Computed values

AlKC2O6 [R-3, #148]
functional: AM05
remark: doubtful: it includes the strain energy of another functional's geometry
heat of formation: -1.93 eV atom⁻¹

intermetallic YTiRh2 [P4/mmm, #123]
functional: DFT-HSE06
remark: without LO-TO splitting
top zone-centre optical mode: 290 cm-1

cesium cobalt sulfide CsCoS2 [Immm, #71], -3.6% uniaxial strain along [001]
functional: DFT-r2SCAN
remark: without LO-TO splitting
top zone-centre optical mode: 395 cm-1

PtS (platinum(II) sulfide) [P4_2/m, #84], +1.5% biaxial strain in the (001) plane, other dimensions held
functional: DFT-HSE06
calculated electronic band gap: 1.24 eV
experiment: unstrained PtS (P42/mmc): band gap = 1.4 eV (powder, diffuse reflectance)

Au5SiP [P4/mmm, #123]
functional: PET-OMat-S (machine-learned potential)
remark: without LO-TO splitting
top zone-centre optical mode: 202 cm-1

ordered Sn0.375Ge0.375Si0.25 [Pmm2, #25]
functional: PET-OMat-S (machine-learned potential)
lowest zone-centre optic mode frequency (negative when imaginary): 41.51 cm-1

intermetallic Nb3Ru [Immm, #71]
functional: HSEsol+SOC
volume per atom: 16.2 Å3/atom

InScRb2IBr5 [P1, #1]
functional: r2SCAN+D3(BJ)-ATM+SOC
volume per atom: 37.1 Å3/atom